DFT results

According to rev-vdW-DF2, monoclinic In₂Li₂SiS₆ [#9] has an E_form of -0.92 eV/atom.
Experimentally, Ba2YCu3O7 (Pmmm) has a bulk modulus of 114.8 GPa (single crystal, high-pressure X-ray diffraction). According to DFT-PBEsol, Ba2YCu3O7 [Pmmm] has a bulk modulus B of 132 GPa.
Experiment gives Bi2Pb3S6 (Cmcm) a = 4.09, b = 13.58, c = 20.51 Å (diffraction, on the paper's own axes). At the rev-vdW-DF2 level, lillianite Bi₂Pb₃S₆ shows an a of 4.102 Å, a b lattice parameter of 13.488 Å and a cell length c of 20.735 Å.
According to SCAN, trigonal magnesium bromide [#164] has an average volume per atom of 27.4 A^3/atom.
In the lab, PbO (P4/nmm) shows a refractive index of 2.61 (litharge, average index) and a size of the birefringence of 0.13 (litharge, at 671 nm, ordinary minus extraordinary index, Li light). According to PBE0, PbO [P4/nmm] (remark: of the electrons alone, at long wavelengths) has a refractive index n of 2.21 and an optical anisotropy Δn of 0.0696.
In experiments on NiTiO3 (R-3), the formation enthalpy is -1202.4 kJ/mol (298 K). At the DFT (r2SCAN) level, ilmenite-type nickel titanate shows an E_form of -2.49 eV/atom.
Measurements on ZnS (F-43m) find a highest zone-centre phonon of 277.5 cm⁻¹ (16 K, Raman scattering). According to vdW-DF2, zinc-blende ZnS [#216] (remark: without LO-TO splitting) has a maximum zone-center phonon frequency (no LO-TO splitting) of 235 cm^-1.
Experiment gives MgIn2S4 (Fd-3m) a volume of 21.80 Å³/atom (diffraction). At the MS2 level, orthorhombic magnesium indium sulfide [#74] shows an average volume per atom of 22.1 A^3/atom.
At the PBE0 level, hexagonal perovskite MgBa₃Sb₂O₉ shows a calculated lowest direct bandgap of 5.68 eV.
Experiment gives YH2 (Fm-3m) a formation enthalpy of -225 kJ/mol. At the hybrid DFT (HSE06) level, delta-YH2 [Fm-3m] shows an E_form of -0.79 eV/atom.
According to DFT (r2SCAN), niobium tin carbide MAX phase [#194] has an orientation-averaged shear modulus G of 83.3 GPa, an isotropic transverse contraction ratio of 0.289, a stiffness matrix element C11 of 260 GPa, a stiffness matrix element C12 of 103 GPa, a stiffness matrix element C33 of 266 GPa and a stiffness matrix element C44 of 106 GPa.
At the HSEsol level, orthorhombic Sr₂Si₅N₈ [#31] shows an average volume per atom of 11.9 A^3/atom.
According to r²SCAN with independent particles and r²SCAN's gap, ReO3-type scandium fluoride (with r2SCAN cell and atomic positions) has a high-frequency dielectric constant ε∞ of 2.15.
At the hybrid DFT (HSE06) level, Ba3Ho2P4S16 [Pbcn] (on the r2SCAN structure) (remark: 4f levels left out) shows a calculated electronic band gap of 3.40 eV.
As measured, TbB4 (P4/mbm) has a bulk modulus of 176.1 GPa (powder, 295 K, diamond-cell XRD to 10 GPa). According to optB86b-vdW, tetragonal terbium tetraboride [#127] has a bulk modulus B of 183 GPa.
Experimentally, MgTe (P63mc) has a band gap of 3.49 eV (β, wurtzite, direct). According to hybrid DFT (HSE06), wurtzite magnesium telluride has a calculated electronic band gap of 3.29 eV.